| Formula | Space group | System | Method | Remark | Result | experiment |
|---|---|---|---|---|---|---|
| trigonal As2F2O6Zr | P-3m1 | - | optB86b-vdW | doubtful: it includes the strain energy of another functional's geometry | formation enthalpy -2.1 eV per atom | - |
| rhombohedral In2S3 | R-3m | - | r²SCAN+rVV10 | - | volume per atom 22 Å³ per atom | In2S3 (R-3c): volume 21.83 Å³/atom (diffraction) |
| YNbO4 | Cmmm | - | LDA | - | volume per atom 13 Å³ per atom | YNbO4 (C2/c): volume 12.36 Å³/atom (diffraction) |
| tetragonal CsNa2O4Sb | I-42m | - | r²SCAN | - | formation enthalpy -1.7 eV per atom | - |
| rhombohedral C4Si3Ti | R3m | - | HSE06 | - | volume per atom 11 Å³ per atom | - |
| orthorhombic InV3 | Cmmm | - | HSE06 | doubtful: the cell is unstable against strain in DFT | G_VRH 36.65 GPa; E_VRH 101.9 GPa; isotropic Poisson ratio (VRH) 0.390; longitudinal acoustic velocity (polycrystalline average) 5.272 km s⁻¹; shear sound speed (polycrystalline) 2.238 km s⁻¹; θD from elastic constants 304.2 K | - |
| tetragonal HgMgTe2 | P-4m2 | +1% equibiaxial strain in (001) | B3LYP+SOC | - | lowest zone-center optical phonon frequency (negative if imaginary) 37.11 cm^-1 | - |
| Hf3SnO8 | P2 | - | TPSS | doubtful: it includes the strain energy of another functional's geometry | formation enthalpy -3.1 eV per atom | - |
| rhombohedral STe4Zn5 | R3m | - | r²SCAN | - | volume per atom 27 Å³ per atom | - |
| HfZr3Hg2 | P4mm | - | HSE06 | - | bulk modulus B0 112 GPa | - |
| Ca2MgS3 | P-3m1 | - | SCAN+rVV10 | - | hole effective mass (harmonic mean over directions) 0.553 m_0 | - |
| Tl2Te | P-3m1 | - | r²SCAN+SOC | - | volume per atom 36 Å³ per atom | Tl2Te (C2/c): volume 32.68 Å³/atom (293 K, diffraction) |
| monoclinic HfMoS8Sn2 | C2/m | -0.75% equibiaxial strain in (010) | r²SCAN | - | unit-cell parameter a 12.52 Å; lattice parameter b 7.458 Å; lattice parameter c 7.034 Å; D_calc 4.647 g cm⁻³; average nearest-neighbor distance 2.483 Å; minimum first-shell distance around Sn 2.576 Å | - |
| tetragonal AlCo4In5Ni2 | I4/mmm | - | PBEsol | - | average DOS within approximately ±0.4 eV of the Fermi level 0.677 states/eV per atom; G_VRH 59.70 GPa; E_VRH 158.6 GPa; ω_max(Γ) of the simulation cell 285.0 cm^-1; isotropic Poisson ratio (VRH) 0.328; longitudinal acoustic velocity (polycrystalline average) 5.000 km s⁻¹ | - |
| rhombohedral AlB2GaN4 | R3m | +2% equibiaxial strain in (0001), other strain components zero | r²SCAN50 | - | calculated minimum direct band gap 8.023 eV | - |
| monoclinic Ba2Li2S5Zr | C2/m | -0.5% equibiaxial strain in (001) | PBEsol | - | volume per atom 22 Å³ per atom | - |
| trigonal B2BrClO6Sr4 | P3m1 | keeping the Ba4B2O6BrCl lattice | DD-r²SCANH | - | calculated band gap Eg 6.5 eV | - |
| trigonal Ta4Ti3W2 | P-3m1 | - | HSE03 | - | calculated band gap Eg 0.0 eV | - |
| rhombohedral CsErS2 | R-3m | +2.4% equibiaxial strain in (0001), other strain components zero | r²SCAN0 | - | calculated band gap Eg 4.0 eV | - |
| tetragonal Na2S4SnZn | I-42m | - | PBEsol | - | hole effective mass (harmonic mean over directions) 1.555 m_0; G_VRH 7.89 GPa; E_VRH 22.21 GPa; C11 46.10 GPa; C12 41.69 GPa; C13 29.48 GPa | - |
| hexagonal Ag3Al2Cd3 | P-62m | - | r²SCAN | - | volume per atom 20 Å³ per atom | - |
| MgHfZrAg | P4mm | - | mBEEF | - | formation enthalpy -0.2 eV per atom | - |
| tetragonal Ge2Ti | I4/mmm | keeping the MoGe2 lattice | HSEsol | - | calculated band gap Eg 0.0 eV | unstrained Ge2Ti (Fddd): band gap 0 eV (metallic, no gap) |
| Rh2ZnAl | P4/mmm | - | PBEsol | - | C13 151.4 GPa; C33 312.3 GPa; C44 120.5 GPa; isotropic Poisson ratio (VRH) 0.284; longitudinal acoustic velocity (polycrystalline average) 6.055 km s⁻¹; shear sound speed (polycrystalline) 3.323 km s⁻¹ | - |